Simulation summary

| crystal | space group | system | theory | remark | result | observed |
|---|---|---|---|---|---|---|
| As2 Ga2 In4 P1 Sb3 | C2, monoclinic | - | PET-MAD-S 1.6 (machine-learned potential) | - | isotropic shear modulus μ (Hill approximation) 27.20 GPa; Young's modulus E in the Hill approximation 69.40 GPa; highest Γ-point phonon frequency of the simulation cell 315.1 1/cm; energy relative to the composition-weighted average of In$_{4}$Ga$_{2}$P$_{3}$Sb$_{3}$ and In$_{4}$Ga$_{2}$As$_{3}$Sb$_{3}$ in their C2 forms -0.882 meV atom⁻¹; ν$_{VRH}$ 0.276; estimated Vickers hardness (empirical correlation) 4.108 GPa | - |
| BeAlB | F-43m | (110) surface, 5.2 Å film | PBEsol | - | E$_{vac}$ − E$_{F}$ 4.67 eV | - |
| O5 Ta2 | Pmmn, orthorhombic | (100)-oriented surface, film 7.7 angstroms in thickness | PBEsol | - | electron affinity (EA) 3.91 eV | O5 Ta2 (phase not stated): electron affinity 3.3 eV |
| H2 O2 Zn1 | - | neutral point defect V$_{\mathrm{O}}$ in a sheet, calculated in a cell of 35 atoms | LDA | doubtful | electron affinity (EA) 1.51 eV | - |
| alpha-Ge | - | - | r²SCAN | - | volume 22.8 Å^3/atom | volume 22.64 Å³/atom (298 K, diffraction) |
| Mo3 S2 Se4 | - | free-standing 2D crystal | HSE06 | - | calculated energy band gap 1.98 eV | - |
| Bi1 S3 Sb1 | P2$_{1}$/m, monoclinic | free-standing 2D crystal, number of layers: 1 | r2SCAN+D3(BJ)-ATM | - | ionization potential 6.10 eV | - |
| Bi1 La1 Sr1 | I4/mmm, tetragonal | (100)-oriented surface, film 7.3 angstroms in thickness | PBE | - | N(E) within ~0.2 eV of E$_{F}$ 1.170 states/eV per atom | - |